Within HSE06, Cl$_2$Cs$_2$F$_3$Zn [#65] is found to have a density of states within about 0.4 eV of the Fermi level of 0.324 states/eV per atom, a shear modulus (Hill average) of 11.69 GPa, a Young's modulus (Hill average) of 30.05 GPa, a highest zone-centre vibration of the computed cell of 481.8 cm⁻¹, a Poisson's ratio (Hill average) of 0.285 and a longitudinal speed of sound in a polycrystal of 3.111 km/s.
I$_4$MnRb$_2$ [#139] (-1.5% biaxial strain in the (001) plane) was studied in GGA-PBEsol, where its net magnetic moment equals 0.00 μB/atom.
LiTaO2 [P63/mmc] was studied in sX-LDA, where its calculated smallest direct gap equals 2.356 eV.
Within GGA-PBEsol, γ-N$_5$P$_3$ (-1% uniaxial strain along [100]) is found to have a volume of 9.3 Å³/atom. Experimentally, unstrained N5P3 (Imm2) has a volume of 9.25 Å³/atom (diffraction).
Within optPBE-vdW, Cu$_3$Mo [#59] is found to have a volume of 13.1 Å³/atom.
AlAsGa$_2$P$_2$ [#156] was studied in DSH, where its calculated band gap equals 2.24 eV.
Within GGA-PBEsol, Al$_2$Se$_3$ [#9] (-2% biaxial strain in the (001) plane) is found to have a static dielectric constant of 10.0.
Within r²SCAN, ScCdGaAl [Pmmm] (on the lattice of ScZnGaAl) is found to have a mean distance to the nearest neighbour of 2.844 Å and a mean distance from the Cd site to its 12 nearest neighbours of 2.861 Å.
Within HSE06, AlPSZn [#160] (-1% biaxial strain in the (10-10) plane) is found to have a calculated smallest direct gap of 3.139 eV.
Within PET-OMat-S (machine-learned potential), ordered Ba$_{0.125}$Sr$_{0.875}$Ge$_2$ [#6] is found to have a lowest optical phonon at the zone centre (negative if imaginary) of 22.75 cm⁻¹.
Within r²SCAN, ordered TiSi$_{0.5}$Ge$_{0.5}$O$_4$ [#119] is found to have a formation energy of -2.73 eV/atom.
Within HISS, alpha-Ti (+1.2% biaxial strain in the (10-10) plane) is found to have a volume of 17.3 Å³/atom. Experimentally, unstrained Ti (P63/mmc) has a volume of 17.64 Å³/atom (diffraction).
Within r2SCAN+rVV10, 2H-BaNiO3 [P63/mmc] (-1% uniaxial strain along [0001]) is found to have an energy relative to the unstrained cell of 1.126 meV/atom and a uniaxial stress, positive in tension of -2.782 GPa.
Within optPBE-vdW, Ba$_2$Cl$_2$FH [#115] is found to have a mean electron effective mass of 0.60 m_e.
Within PET-OMAD-S (machine-learned potential), AuSTeY [#166] is found to have a formation energy of -1.09 eV/atom.
Sr2HfZrO6 [I4/m] was studied in r2SCAN0, where its calculated band gap equals 6.55 eV.
Within HISS, O$_6$PbSr$_2$Ti [#12] is found to have a calculated band gap of 4.13 eV.
BaHgIn$_3$ [#119] was studied in LDA, where its density of states within about 0.2 eV of the Fermi level equals 0.379 states/eV per atom.
InO$_8$RbW$_2$ [#164] was studied in r²SCAN (remark: without LO-TO splitting), where its highest zone-center phonon frequency equals 1018 cm-1.
AlO$_6$ScY$_2$ [#12] was studied in WC, where its calculated band gap equals 4.25 eV.
Within r2SCAN+D3(BJ), beta-As$_2$Te$_3$ [#166] (-0.8% biaxial strain in the (0001) plane) is found to have an energy relative to the unstrained cell of 1.082 meV/atom and a mean in-plane stress, positive in tension of -0.785 GPa.
BeZnS2 [Cm] was studied in HSE06+BSE, where its refractive index at 589 nm with excitons equals 2.511.
Pd2PtAl [P4/mmm] was studied in r²SCAN, where its calculated band gap equals 0.00 eV.
Within LAK, BiCuSn [#186] (at 1 GPa) is found to have a density of states within about 0.2 eV of the Fermi level of 0.373 states/eV per atom.